DFT results

crystal & symmetry & case & functional & remark & enthalpy of formation [eV per atom] & lab value \\
\hline
H$_{8}$LuSrY & No. 47 & periodic 1/1 multilayer & PET-OMAD-S (machine-learned potential) & - & -0.37 & - \\
AgBiSe$_{3}$Sr & No. 11 & - & r²SCAN+D3(BJ) & doubtful: it includes the strain energy of another functional's geometry & -0.98 & - \\
La2ZrTiSi2 & P-4m2 & - & r2SCAN & - & -0.63 & - \\
CsCu$_{3}$KP$_{2}$Rb & No. 166 & periodic 2/2 multilayer & LDA & doubtful: it includes the strain energy of another functional's geometry & -0.26 & - \\
AcClHI & No. 160 & - & rVV10 & - & -1.81 & - \\
InPd$_{3}$ & No. 221 & - & PBEsol & - & -0.44 & InPd3 (I4/mmm): formation enthalpy -212.6 kJ/mol (powder, 320 K, liquid-tin solution calorimetry) \\
CuAl2-type dichromium boride & - & - & r2SCAN & - & -0.22 & - \\
ZrTiPt2Si4 & C2/m & 2 + 2 superlattice & r2SCAN & - & -0.78 & - \\
D019 SnTi$_{3}$ & - & - & BEEF-vdW & - & -0.28 & - \\
PdTaV & No. 11 & periodic 2/2 multilayer & r2SCAN & - & -0.20 & - \\
Ba$_{2}$Cu$_{2}$La$_{2}$S$_{3}$Se$_{3}$ & No. 6 & periodic 1/1 multilayer & r2SCAN & - & -1.90 & - \\
AuInGeSe2S2 & C2 & 3 + 3 superlattice & MS0 & doubtful: it includes the strain energy of another functional's geometry & -0.29 & - \\